First-principles data

- Rb2P2MnS6 (P21/c, no. 14), (010) facet, 18.3 Å slab: HSE06 CBM depth below vacuum 1.8 eV
- Co4Pd2Ni (R3m, no. 160): MACE-MPA-0 (machine-learned potential) incompressibility 187 GPa
- Ta2AuAl (I4/mmm, no. 139), (100) facet, 7.8 Å slab: HSE06 calculated band gap 0.0 eV
- Sc6PtSe2 (P-62m, no. 189): PBEsol electronic density of states near the Fermi level (within about 0.4 eV) 1.069 states/eV per atom
- HfPdGe (P63mc, no. 186): PBEsol+DMFT max. long-lived d moment (PM state) 0.029 μ_B, maximum short-time (τ = 0) d-shell moment 0.813 μ_B
- LaCrS3 (Pnma), (001) surface, 19.4 Å film: r²SCAN CBM depth below vacuum 4.2 eV
- Zr2CrTi3 (P63/mmc): r²SCAN electronic density of states near the Fermi level (within about 0.4 eV) 1.316 states/eV per atom
- Sc2S3 (C2/c): optB86b-vdW (remark: doubtful: it includes the strain energy of another functional's geometry) formation energy -2.1 eV/atom; vs lab value: Sc2S3 (Fddd): formation enthalpy -1171.5 kJ/mol (298 K)
- Y4CSeS (Imma, no. 74): PET-OMAD-S (machine-learned potential) vt (polycrystal) 2.879 km/s, Debye temperature from elastic constants 333.7 K
- Mn2FeGa (Fm-3m, no. 225), (110) facet, 4.1 Å slab: PBEsol work function φ 4.6 eV
- tetragonal barium molybdate(VI), Mn(Mo), substitution level 1/4: evGW@r2SCAN (remark: doubtful) calculated largest gap near EF 3.383 eV; vs lab value: undoped BaMoO4 (I41/a): band gap 4.43 eV (Urbach fit of absorption edge)
- Zr3N2 (R3m, no. 160), (11-20) facet, 9.6 Å slab: LDA work function φ 3.4 eV
- TaWN2 (P3m1, no. 156), (11-20) facet, 7.5 Å slab: PBEsol work function φ 3.9 eV
- CdHfF6, (001) film, about 8 Å thick: LDA ionization potential 10.2 eV
- HfAs (R3m, no. 160), C(i)^0, supercell size: 28 atoms, chemical potential limit: Hf-rich: PET-OMAD-S (machine-learned potential) defect formation enthalpy ΔHf 2.6 eV
- LaIrCoO6 (P312), (11-20) surface, 10.1 Å film: r²SCAN (remark: doubtful: the run may have ended in a false, metastable or unconverged electronic or spin state) work function φ 6.0 eV